| formula | symmetry | system | expt. | functional | remark | result |
|---|---|---|---|---|---|---|
| intermetallic PdAu2Sn6 | C2/m, #12 | (100) surface, 15.1 Å thick layer | - | HSE12s | - | computed energy gap 0.00 eV |
| calcium copper tungsten oxide CaCuW2O8 | P-1, #2 | neutral H_{i} defect, calculated in a cell of 36 atoms | - | HSE06 hybrid DFT | doubtful | computed largest energy gap near the Fermi level 0.955 eV |
| calcium platinum gold oxide CaPt2AuO6 | C2/m, #12 | B_{O} defect (3-fold site), sublattice concentration 1/18 | - | SevenNet-0 (machine-learned potential) | - | energy of substitution 2.65 eV |
| Y2CS | P63/mmc, #194 | Si_{C} defect, sublattice concentration 1/8 | - | PBEsol0 | doubtful: the cell isn't fully relaxed | computed largest energy gap near the Fermi level 0.794 eV; computed occupied-unoccupied gap 0.794 eV |
| intermetallic Ir4Zn5 | I4/mmm, #139 | (110) surface, 16.9 Å thick layer | - | DFT (PBEsol) | - | work function Φ 5.21 eV |
| W2V2S7Se | P3m1 | neutral V-on-W antisite (site 2 of 2), 36-atom cell | - | r²SCAN+D3(BJ) | - | mean outward displacement of first-shell atoms from the defect site -0.053 Å; largest atomic shift in the host crystal 0.058 Å |
| intermetallic Ni3CuAl2 | Cmmm, #65 | (100) surface, 3.5 Å thick layer | - | r2SCAN meta-GGA | - | surface energy σ 2.21 J/m2 |
| Ba2Cu2SSe2 | C2/m, #12 | Ni_{Cu} defect, sublattice concentration 1/8 | - | DFT (PBEsol) | - | energy of substitution 0.63 eV |
| scheelite-type CaMoO4 | - | Se_{O} defect, sublattice concentration 1/16 | undoped CaMoO4 (I41/a): band gap 4.76 eV (single crystal, optical absorption edge) | DD-RSH-CAM | - | computed largest energy gap near the Fermi level 4.425 eV; computed occupied-unoccupied gap 4.425 eV |
| intermetallic PtAg3 | I4/mmm, #139 | (100) surface, 4.0 Å thick layer | - | EAM (force field) | - | surface energy σ 1.26 J/m2 |
| lanthanum zinc silicide LaZnSi | P63/mmc, #194 | Ge_{Si} defect, sublattice concentration 1/12 | - | HSE06 hybrid DFT | - | near-Fermi-level density of states (DOS, window half-width ≈ 0.4 eV) 0.477 states/eV per atom |
| intermetallic MgPd2Cu | Fm-3m, #225 | - | - | DFT-LDA | doubtful: it includes the strain energy of another functional's geometry | ΔHf -0.47 eV per atom |
| SrAgAlGa5 | P4mm | - | - | DFT (PBEsol) | - | ΔHf -0.26 eV per atom |
| Ti4N | Cmmm | As substituting for N, 1 in 6 | - | PET-MAD-S 1.6 (machine-learned potential) | - | energy of substitution 4.36 eV |
| intermetallic TiNi4 | I4/m, #87 | - | - | MEAM (force field) | - | elastic stiffness c44 84.35 GPa; Hill-averaged Poisson ratio 0.273; longitudinal sound speed in the polycrystalline material 5.849 km s⁻¹; speed of sound (shear waves, polycrystal) 3.269 km s⁻¹; θD^el 475.8 K |
| ordered TaW0.5Mo0.5S4 | P3m1, #156 | Y_{Ta} defect (site 1 of 2), sublattice concentration 1/6 | - | rVV10 | - | energy of substitution 0.30 eV |
| tantalum gallium nitride Ta4Ga2N | Pbam, #55 | (100) surface, 7.2 Å thick layer | - | r2SCAN meta-GGA | - | work function Φ 4.41 eV |
| barium magnesium platinum germanide BaMgPtGe2 | I-4m2, #119 | (100) surface, 8.8 Å thick layer | - | DFT (PBEsol) | - | surface energy σ 0.87 J/m2 |
| intermetallic V2MnPd8 | C2/m, #12 | (100) surface, 13.2 Å thick layer | - | r²SCAN+rVV10 | - | work function Φ 4.17 eV |
| V4W3Cr | P4/mmm | (110) surface, 10.7 Å film | - | HSE06 hybrid DFT | - | near-Fermi-level density of states (DOS, window half-width ≈ 0.2 eV) 0.708 states/eV per atom |
| ordered Mg0.25Zn0.25Hg0.5S0.25Te0.75 | Amm2, #38 | - | - | HSE06 hybrid DFT | - | direction-averaged hole mass mh (harmonic mean) 0.177 m_0; mixing energy relative to MgZn3STe3 and MgHg3STe3 in the Amm2 structure 13.23 meV atom⁻¹ |
| titanium telluride Ti2Te3 | R-3, #148 | neutral V_{Ti} defect (6-fold site), calculated in a cell of 30 atoms | - | r²SCAN+SOC | - | near-Fermi-level density of states (DOS, window half-width ≈ 0.4 eV) 0.618 states/eV per atom |
| Mn2CoAl | F-43m | Ga substituting for Mn (next to 4 Co and 4 Mn), 1 in 16 | - | BEEF-vdW | doubtful: the moment doesn't fit the electron count, so bands are partly filled on this k-mesh | total spin magnetic moment of the cell 55.09 Bohr magnetons; maximum site-projected spin moment 3.151 Bohr magnetons |
| Ni2AuSn4 | R-3m | Zn substituting for Ni, 1 in 8 | - | DFT (PBEsol) | doubtful | energy of substitution 0.97 eV |